Calculated properties

crystal & space group & system & method & remark & result & measured \\
\hline
CaN$_2$W & P$\bar{6}$m2, hexagonal & - & DFT-r2SCAN & - & density 9.36 g/cm³; energy above competing phases 22 meV/atom; cohesive energy 5.98 eV/atom & - \\
SiC (carborundum) & Pbam, orthorhombic & - & DFT-r2SCAN & - & formation energy -0.26 eV/atom & SiC (phase not stated): formation enthalpy -65.3 kJ/mol (298 K, marked uncertain) \\
B$_6$NpO$_{12}$ & C2/c, monoclinic & - & r2SCAN+rVV10 & - & formation energy -2.63 eV/atom & - \\
Ga$_2$PrPt (021) & Cmcm, orthorhombic & - & DFT-r2SCAN & - & surface energy 1.25 J/m2 & - \\
S$_3$Sr$_2$Y & C2/m, monoclinic & - & r2SCAN+rVV10 & - & shear modulus 45 GPa; Young's modulus 110 GPa & - \\
Cs$_2$H$_6$NaY & Fm$\bar{3}$m, cubic & - & PBEsol ΔSCF, scaled to measurement & - & estimated energy of Ce³⁺'s lowest 4f-5d absorption 2.45 eV & - \\
In$_3$LuO$_6$ & P$\bar{3}$, trigonal & - & DFT-HSE06 & - & computed band gap 2.88 eV & - \\
LiIn$_2$AsTeSe & No. 44 & - & r2SCAN+rVV10 & - & shear modulus 17 GPa; Young's modulus 44 GPa & - \\
MoSe$_4$W & P$\bar{6}$m2, hexagonal & - & r2SCAN+rVV10 & - & bulk modulus 51 GPa & - \\
Li3YN2 & Ia-3 & (111) surface & DFT-r2SCAN & - & ionization potential 2.44 eV & - \\
Mg$_5$O$_{36}$SnV$_{12}$ & C2/m, monoclinic & - & DFT-r2SCAN & - & bulk modulus 69 GPa & - \\
Na$_3$O$_{12}$Ru$_4$ & R$\bar{3}$, rhombohedral & - & DFT-r2SCAN & - & largest atomic moment 1.15 μB; magnetisation 0.00 T; size of the spin polarisation at Fermi level 9 %; lead of parallel spins over the best other order -157 meV per magnetic atom & - \\
AuInTi & F$\bar{4}$3m, cubic & - & DFT-r2SCAN & - & density 9.60 g/cm³; energy above competing phases 7 meV/atom; cohesive energy 3.87 eV/atom & - \\
Ga$_3$O$_{12}$V$_2$Y$_3$ & Ia$\bar{3}$d, cubic & - & DFT-r2SCAN & the magnetic order is undecided & largest atomic moment 1.54 μB; magnetisation 0.20 T; lead of parallel spins over the best other order 0.0 meV per magnetic atom & - \\
Co$_2$GaPa (100) & Fm$\bar{3}$m, cubic & - & DFT-r2SCAN & - & surface energy 1.33 J/m2 & - \\
CoMn$_7$O$_8$ & F$\bar{4}$3m, cubic & - & DFT-r2SCAN & - & shear modulus 25 GPa; Young's modulus 71 GPa & - \\
Al$_3$Ge$_2$ & P4$_1$32, cubic & - & DFT-r2SCAN & - & formation energy 0.30 eV/atom & - \\
Cs2H(NH2) & Pnna & - & DFT-HSE06 & - & volume 24.0 Å³/atom & - \\
ZrCoGaAl4 & P4/mmm & - & DFT-r2SCAN & - & formation energy -0.50 eV/atom & - \\
MoSe$_2$ (molybdenum(IV) selenide) & P$\bar{6}$m2, hexagonal & (0001) slab, against: water & HSE06, as a correction to r2SCAN+rVV10 & - & ionisation energy by HSE06 5.54 eV; electron affinity by HSE06 3.88 eV & - \\
Na$_8$Se$_{12}$Ta$_2$W & Cc, monoclinic & - & r2SCAN+rVV10 & - & density 4.51 g/cm³; energy above competing phases 32 meV/atom; cohesive energy 3.92 eV/atom & - \\
CaPt$_{12}$Zn$_3$ & Im$\bar{3}$m, cubic & - & DFT-r2SCAN & - & bulk modulus 209 GPa & - \\
Cl$_{10}$Er$_6$Pt & P$\bar{1}$, triclinic & - & DFT-HSE06 & 4f levels left out & computed band gap 1.20 eV & - \\
Ga4Si7P12Te4 & P-43n & - & r2SCAN+rVV10 & - & density 4.43 g/cm³; cohesive energy 3.65 eV/atom & - \\